compound; space group; case; experimental value; theory; remark; VBM depth below vacuum [eV]
InTe; C2/m; (010) face, 4.4 Å film; -; PBE+D3(BJ); -; 5.1
MgInAlO4; R3m; (11-20) face, 6.6 Å film; -; DFT (PBE); -; 5.8
BAl2As2Sb; Imm2; (100) face, 7.8 Å film; -; PBE+D3(BJ); -; 5.2
Ge2N2O; Cmc21; (010) face, 5.8 Å film; -; DFT (PBEsol); -; 6.5
thortveitite-type In2Si2O7; -; (110) face, 15.7 Å film; -; rSCAN; -; 7.7
Pb2SSe; P4/nmm; (100) surface, 8.6 Å film; -; DFT (PBEsol); -; 4.5
Ga2SeS; R3m; 2D form, 2 layers; -; PBEsol+D3(BJ); doubtful; 5.5
TaNbO5; Pmn21; (100) surface, 7.7 Å film; -; DFT (PBE); -; 6.5
α-GeSe; -; 2D form, 2 layers; GeSe (orthorhombic (GeS-type, Pnma)): ionisation energy = 5.47 eV (photoemission); HSE06@PBE; -; 4.8
Li2SiO3; Cmc21; (110) surface, 9.2 Å film; -; r²SCAN+D4; -; 7.1
GaN; -; (110) slab, about 11 Å thick; -; MS2; -; 5.9
Cd5S4Se; R3m; (11-20) face, 8.5 Å film; -; HSE06@PBE; -; 6.6
3C-GaP; -; (110) face, 11.5 Å film; ionisation energy = 6.01 eV ((110) face); HSE06@PBE; -; 5.7
In2O3; C2/c; (001) face, 10.6 Å film; In2O3 (Ia-3): ionisation energy = 8.15 eV; HSE06@PBE; -; 7.6
diamond-cubic Ge; Fd-3m; (111) face, 13.1 Å film, hydrogen-capped; -; DFT (PBEsol); -; 4.4
CdHgSSe; R3m; (11-20) face, 6.5 Å film; -; DFT (PBE); -; 5.6